RuRh4 (#12) by SevenNet-0 (machine-learned potential) → C44 48.01 GPa, Poisson's ratio ν_H in the Hill approximation 0.395, longitudinal sound speed in the polycrystalline material 5.163 km/s, polycrystalline transverse sound velocity 2.153 km/s, Debye temperature derived from elastic moduli 299.1 K; vs measured: Rh0.8Ru0.2 (alloy, Fm-3m): Debye temperature = 454.7 K (calorimetric, adiabatic calorimetry at 1.4-4.2 K)
Hf5Zr2C7 (#139) by PET-OMat-S (machine-learned potential) → C44 150.6 GPa, Poisson's ratio ν_H in the Hill approximation 0.212
LaCuNiGe2 (#129) by MACE-MPA-0 (machine-learned potential) → C44 56.91 GPa, Poisson's ratio ν_H in the Hill approximation 0.280, longitudinal sound speed in the polycrystalline material 4.516 km/s, polycrystalline transverse sound velocity 2.498 km/s, Debye temperature derived from elastic moduli 316.6 K
ordered Cd0.2Hg0.8Se0.8Te0.2 (#119) by Stillinger-Weber (force field) → C44 23.20 GPa, Poisson's ratio ν_H in the Hill approximation 0.328, longitudinal sound speed in the polycrystalline material 3.104 km/s, polycrystalline transverse sound velocity 1.571 km/s, Debye temperature derived from elastic moduli 170.5 K
TiNb2Mn3 (#123) by PET-OMat-S (machine-learned potential) → C44 56.62 GPa, Poisson's ratio ν_H in the Hill approximation 0.319, longitudinal sound speed in the polycrystalline material 6.153 km/s, polycrystalline transverse sound velocity 3.174 km/s, Debye temperature derived from elastic moduli 438.3 K
Ti3Cu2 (#139) by EAM (force field) → C44 73.92 GPa, Poisson's ratio ν_H in the Hill approximation 0.354, longitudinal sound speed in the polycrystalline material 5.122 km/s, polycrystalline transverse sound velocity 2.433 km/s, Debye temperature derived from elastic moduli 327.2 K; vs measured: Cu0.4Ti0.6 (alloy, amorphous): Debye temperature = 306 K (calorimetric, melt-spun ribbon, from low-temperature T^3 term, pulse calorimetry)
BaAu2GaSi (#129) by MACE-MPA-0 (machine-learned potential) → C44 37.48 GPa, Poisson's ratio ν_H in the Hill approximation 0.315, longitudinal sound speed in the polycrystalline material 3.408 km/s, polycrystalline transverse sound velocity 1.772 km/s, Debye temperature derived from elastic moduli 208.4 K
ordered In0.8Ga0.2Te0.6Se0.4 (#160) by GGA-PBEsol → C44 21.20 GPa, Poisson's ratio ν_H in the Hill approximation 0.337, longitudinal sound speed in the polycrystalline material 3.340 km/s, polycrystalline transverse sound velocity 1.655 km/s, Debye temperature derived from elastic moduli 185.7 K